Q: What does GGA-PBE give for ordered Ta₀.₅Nb₀.₅N (space group #164) (P-3m1-ordered, unlike-pair fraction 25%)?
A: The density of states within about 0.4 eV of the Fermi level is 0.187 states/eV per atom.

Task: estimate the GGA-PBEsol result for RbCuAl₂O₄ (rubidium copper aluminum oxide) (space group #187) (at p = 9 GPa).
Answer: volume 11.0 Å³/atom

Task: estimate the SevenNet-l3i5 (machine-learned potential) result for TaNbCo6 (space group P4/mmm).
Answer: shear modulus (Hill average) 69.42 GPa, Young's modulus (Hill average) 189.4 GPa, elastic constant C11 303.9 GPa, elastic constant C12 194.2 GPa, elastic constant C13 196.3 GPa and elastic constant C33 305.0 GPa

Task: estimate the PET-MAD-S 1.6 (machine-learned potential) result for Cs2PbF6 (space group Fm-3m).
Answer: formation energy -2.66 eV/atom

Q: What does PET-MAD-S 1.6+D3(BJ) (machine-learned potential) give for In₃GaSe₂S₂ (space group #156)?
A: The shear modulus (Hill average) is 16.92 GPa, the Young's modulus (Hill average) is 42.99 GPa, the elastic constant C11 is 79.65 GPa, the elastic constant C12 is 27.03 GPa, the elastic constant C13 is 12.71 GPa and the elastic constant C33 is 39.20 GPa.

Task: estimate the PET-OMat-S (machine-learned potential) result for Gd₂CuO₄ (gadolinium copper oxide) (space group #139).
Answer: volume 13.0 Å³/atom
In the lab, it shows a volume of 12.75 Å³/atom (diffraction).

Task: estimate the GGA-PBE result for WO3 (space group P4/nmm) (-1.5% biaxial strain in the (110) plane).
Answer: energy relative to the unstrained cell 9.779 meV/atom and mean in-plane stress, positive in tension -7.235 GPa

Task: estimate the GGA-PBEsol result for InLiO (indium lithium oxide) (space group #123) (under biaxial strain of +0.5% in the (001) plane).
Answer: calculated band gap 0.00 eV

Task: estimate the r²SCAN result for intermetallic SrAg₂Al₂ (space group #139) (with the lattice vectors of SrAg₂Sn₂).
Answer: density of states within about 0.2 eV of the Fermi level 0.530 states/eV per atom

Task: estimate the r²SCAN result for InAlO3 (space group R32).
Answer: elastic constant C33 318.0 GPa, elastic constant C44 88.49 GPa, Poisson's ratio (Hill average) 0.303, longitudinal speed of sound in a polycrystal 7.554 km/s, transverse speed of sound in a polycrystal 4.018 km/s and elastic Debye temperature 609.6 K

Q: What does GGA-PBEsol give for LiC (space group Immm)?
A: The volume is 11.4 Å³/atom.
As measured, it has a volume of 11.99 Å³/atom (diffraction).

Q: What does LDA give for In2GaSe2S2 (space group P3m1) (at 8 GPa)?
A: The volume is 21.5 Å³/atom.

Task: estimate the PET-OMat-S (machine-learned potential) result for intermetallic Ni₄PdCuSn₂ (space group #166).
Answer: elastic constant C11 240.5 GPa, elastic constant C12 126.9 GPa, elastic constant C13 92.94 GPa, elastic constant C33 265.3 GPa and elastic constant C44 25.10 GPa

Task: estimate the GFN1-xTB (tight binding) result for rock salt TiN (under uniaxial strain of +1.5% in the [111] direction, other dimensions fixed).
Answer: energy relative to the unstrained cell 3.069 meV/atom and uniaxial stress, positive in tension 5.334 GPa

Task: estimate the GGA-PBE result for ordered W₀.₂₅Mo₀.₇₅ (space group #65).
Answer: formation energy 0.01 eV/atom

Q: What does GGA-PBE give for WTiV₂O₈ (tungsten titanium vanadium oxide) (space group #6)?
A: The density of states within about 0.4 eV of the Fermi level is 0.388 states/eV per atom, the spin polarisation near the Fermi level is 69.29 % and the largest spin moment on one atom is 1.546 μB.

Task: estimate the GGA-PBEsol result for TiSn2C3 (space group P3m1).
Answer: density 6.232 g/cm³, mean distance to the nearest neighbour 1.962 Å, lattice constant a 3.107 Å, lattice constant c 10.24 Å and mean distance from the Sn site to its first shell of neighbours 2.807 Å

Q: What does SevenNet-l3i5 (machine-learned potential) give for Sc₂InGaO₆ (scandium indium gallium oxide) (space group #146) (under biaxial strain of -2.4% in the (0001) plane)?
A: The volume is 11.5 Å³/atom.

Q: What does GFN1-xTB (tight binding) give for InGa3Al2As6 (space group P3m1) (-1% biaxial strain in the (11-20) plane)?
A: The energy relative to the unstrained cell is 0.663 meV/atom and the mean in-plane stress, positive in tension is -0.486 GPa.

Task: estimate the rigid-ion Morse (force field) result for Ba₂ZrTiO₆ (barium zirconium titanium oxide) (space group #38) (under biaxial strain of +2% in the (100) plane) (remark: doubtful).
Answer: lowest optical phonon at the zone centre (negative if imaginary) 25.93 cm⁻¹

Task: estimate the r²SCAN result for Ta₂Nb₃TiC₆ (tantalum niobium titanium carbide) (space group #6).
Answer: shortest distance from Ta to its first shell of neighbours 2.205 Å and longest distance from Ta to its first shell of neighbours 2.238 Å

Q: What does GGA-PBE give for In₄PAsSb₂ (space group #160) (under biaxial strain of +2% in the (0001) plane)?
A: The volume is 33.6 Å³/atom.

Q: What does GGA-PBEsol give for AlPb2TaO6 (space group Pmm2)?
A: The volume is 12.2 Å³/atom.

Q: What does PBE0@PBE give for cinnabar HgTe (at p = 2 GPa)?
A: The calculated band gap is 1.39 eV.
Measurements on HgTe (F-43m) at ambient pressure find a band gap of 0 eV (a semimetal, at an unstated temperature).

Task: estimate the SevenNet-l3i5 (machine-learned potential) result for RuCo₃NiSi₁₀ (ruthenium cobalt nickel silicide) (space group #44) (under biaxial strain of +1% in the (001) plane) (remark: doubtful: it relaxed to a cell whose proportions differ from the given one's by over 8%).
Answer: volume 13.4 Å³/atom

Q: What does GGA-PBE give for ordered Cd₀.₅Zn₀.₅Te (space group #160)?
A: The lowest optical phonon at the zone centre (negative if imaginary) is 35.44 cm⁻¹.

Q: What does GGA-PBE give for intermetallic RuCuCo (space group #44)?
A: The formation energy is 0.25 eV/atom.

Task: estimate the GGA-PBEsol result for ordered LiBr₀.₅I₀.₅ (space group #160).
Answer: density 3.224 g/cm³, mean distance to the nearest neighbour 2.581 Å, lattice constant a 4.315 Å, lattice constant c 21.15 Å and mean distance from the Li site to its 4 nearest neighbours 2.647 Å

Q: What does r²SCAN give for V₂SeP (space group #187)?
A: The density of states within about 0.2 eV of the Fermi level is 0.643 states/eV per atom and the mean Fermi velocity is 3.088 10⁵ m/s.

Q: What does HSE give for 2H-WS₂?
A: The calculated band gap is 1.58 eV.
Experiment gives it a band gap of 1.4 eV (indirect, bulk).

Q: What does HSE06@PBE give for α-Zr₂N₂S?
A: The calculated band gap is 1.65 eV.
Experiment gives Zr2N2S (P63/mmc) an optical gap of 2.9 eV (film, nanostructure, 99 nm, ellipsometry).

Task: estimate the GGA-PBE result for hexagonal La₂O₂S (under biaxial strain of +0.75% in the (0001) plane).
Answer: volume 20.1 Å³/atom
In experiments on unstrained La2O2S (P-3m1), the volume is 19.70 Å³/atom (diffraction).